Computed values

Calculations on FrRb2Br3 (space group P-3m1) with r2SCAN+rVV10 yield a m_e* (∥ ab) of 0.37 m₀ and an effective mass of electrons along the crystallographic c axis of 0.40 m₀.
Calculations on BaPd2GaSn (space group P4/nmm) with DFT-r2SCAN yield an absorption cross section per particle volume (C_abs/V) for a small sphere immersed in water, 400 to 700 nm of 34 μm²/μm³ and an absorption cross section per particle volume (C_abs/V) for a small sphere immersed in water, 700 to 1350 nm of 5.4 μm²/μm³.
With r2SCAN+U+rVV10, we obtain for Mn(NH3)2Cl2 (space group C2/m) a V_zz(Mn) of -8.51 ×10²¹ V/m², a Mn quadrupolar asymmetry parameter η_Q of 0.13, an unsigned quadrupole coupling constant (QCC) of Mn of 67.9 MHz, a Mn NQR frequency ν_NQR (highest line) of 20.3 MHz, a V_zz(N) of -5.90 ×10²¹ V/m² and a N quadrupolar asymmetry parameter η_Q of 0.06.
Calculations on Sc8Ge3SiTe4 (space group R-3m) with DFT-r2SCAN yield a Fermi-level density of states of 0.13 per eV per atom.
Calculations on Fr2PtS2 (space group Immm) with r2SCAN + SOC yield a spin-splitting energy ΔE (VB) of 0.00 meV, a valence-band spin-splitting strength α_v of 0.00 eV Å, an energy separation of the spin-split conduction bands of 0.00 meV and a k-linear conduction-band spin-splitting coefficient of 0.00 eV Å.
Calculations on Sm2Ni3Si5 (space group Ibam) with DFT-r2SCAN yield a N_5d(E_F) of Sm in states/(eV·Sm atom) of 0.28, a N_3d(E_F) of Ni in states/(eV·Ni atom) of 0.25 and a N_3p(E_F) of Si in states/(eV·Si atom) of 0.15.
With DFT-r2SCAN, we obtain for Pt2PdIn (space group P2_1/m) a real part of the relative permittivity at 633 nm of -7.9 and an imaginary part of the dielectric function at 633 nm of 18.
As measured, C2H7O8P2Yb (P-1) has a volume of 10.39 Å³/atom (173 K, diffraction). Calculations on C2H7O8P2Yb (space group P-1) with r2SCAN+rVV10 yield a V/N of 9.9 Å3/atom.
Calculations on V2MoAu (space group P4/nmm) with DFT-r2SCAN yield a N_3d(E_F) of V in states/(eV·V atom) of 0.90, a N_4d(E_F) of Mo in states/(eV·Mo atom) of 0.27 and a N_5d(E_F) of Au in states/(eV·Au atom) of 0.14.
Calculations on Hg2SbP (space group R3m) with r2SCAN+rVV10 yield a V/N of 24.2 Å3/atom.
With DFT-HSE06, we obtain for Na6CdI8 (space group Fm-3m) a theoretical smallest direct band-gap energy E_g,dir of 3.50 eV, a theoretical energy gap including spin-orbit interaction of 3.22 eV and a theoretical minimum direct band gap with spin-orbit coupling of 3.22 eV.
With DFT-r2SCAN, we obtain for YRuB (space group P-6m2) a real part of the relative permittivity at 633 nm of 1.7 and an imaginary part of the dielectric function at 633 nm of 25.
Calculations on ScMnRhPd (space group F-43m) with DFT-r2SCAN yield a reflectivity at 450 nm of 40 %, a reflectivity at 550 nm of 44 %, a reflectivity at 633 nm of 54 % and a reflectivity at 650 nm of 56 %.
With DFT-HSE06, we obtain for NaTlCO3 (space group C2/m) a theoretical energy band gap of 2.90 eV.
With r2SCAN + SOC, we obtain for C3H3F3LiNO3S (space group P2_1/c) an E_g (r2SCAN+SOC) of 6.77 eV.
Calculations on Rb2SrCdF6 (space group Fm-3m) with DFT-r2SCAN yield a shortest Cd–F distance of 2.21 Å, a shortest Sr–F distance of 2.35 Å and a shortest Rb–F distance of 3.23 Å.